Computed values

* Ta2Nb3W [No. 166]: DFT (PBEsol) theoretical band gap 0.00 eV
* Au2CuIn [No. 139]: HSE06 hybrid DFT theoretical band gap 0.00 eV
* CuHg2GaTe3S [P1]: HSE06 hybrid DFT theoretical band gap 0.57 eV
* HfRu2Si2 [I4/mmm]: DFT-LDA theoretical band gap 0.00 eV
* sodium diselenide [No. 194]: DFT (PBEsol) theoretical band gap 0.45 eV
* LiBa2AgP2 [No. 187]: r2SCAN+D3(BJ) theoretical band gap 0.73 eV
* Sn3Si4C3 [Cm]: HSE06 hybrid DFT theoretical band gap 0.00 eV
* KScS2 [No. 164]: SCAN theoretical band gap 2.22 eV
* Mg8SeSTe6 [No. 6]: HISS theoretical band gap 3.70 eV
* AgLaCu [No. 129], keeping the MgLaCu lattice: HSE06 hybrid DFT theoretical band gap 0.00 eV
* AgBSe2 [No. 12]: HSE06 hybrid DFT theoretical band gap 0.00 eV
* Na3Ba2CaP2Bi [No. 38]: HISS theoretical band gap 1.55 eV
* zinc-blende boron phosphide, shear strain of +3% between the [110] and [001] directions: GFN1-xTB (tight binding) theoretical band gap 1.96 eV [lab value: unstrained BP (F-43m): band gap = 2.0 eV (300 K)]
* Ag2CdGeS2Se2 [No. 42], keeping the Ag2CdSiS2Se2 lattice: DFT (PBEsol) (remark: doubtful: the gap is so narrow that the bands may be crossed or inverted) theoretical band gap 0.10 eV
* ordered In0.8Al0.2As [No. 160]: BLYP+D3 theoretical band gap 0.00 eV
* RbPtO6I [No. 149], keeping the KPtO6I lattice: GW (G0W0 from PBEsol) theoretical band gap 3.98 eV
* SrCaAl4O8 [No. 6]: HSE06 hybrid DFT theoretical band gap 6.65 eV
* CuTaO3 [No. 167]: r2SCAN meta-GGA theoretical band gap 0.90 eV [lab value: band gap = 2.23 eV (powder, diffuse reflectance)]
* Fr2AsCl5 [No. 107], biaxially strained by -0.75% in the (001) plane: LDA+SOC theoretical band gap 3.03 eV
* AlCl2I [No. 12]: CAM-B3LYP theoretical band gap 7.66 eV
* L21 TiCo2Sn: WC theoretical band gap 0.00 eV
* Rb2AsOF5 [No. 107], biaxially strained by +1% in the (110) plane: HSE06 hybrid DFT theoretical band gap 5.47 eV
* SrZrSi2O7 [No. 5]: r2SCAN50 theoretical band gap 10.09 eV
* CaCd3O4 [No. 221]: HSE06 hybrid DFT theoretical band gap 1.23 eV
* SrMnIrP2 [No. 119]: PBEsol+DMFT theoretical band gap 0.00 eV
* BaZrN2 [No. 129]: DD-r2SCANH theoretical band gap 2.25 eV [lab value: band gap = 1.97 eV (polycrystal, optical absorption edge)]
* Ba2CuO3 [No. 71]: HISS theoretical band gap 0.00 eV
* Al7Sb [No. 187]: DFT (PBEsol) theoretical band gap 0.00 eV
* YCo2P2 [No. 139]: HSE06 hybrid DFT theoretical band gap 0.00 eV
* zinc oxide [No. 216], biaxially strained by +0.8% in the (110) plane: HSE06 hybrid DFT theoretical band gap 2.18 eV [lab value: unstrained ZnO (zinc blende, F-43m): band gap = 3.27 eV]
* antiperovskite Cu3ZnN: r2SCAN meta-GGA theoretical band gap 0.00 eV
* LaRh2Zn2B [P4/mmm]: AM05 theoretical band gap 0.00 eV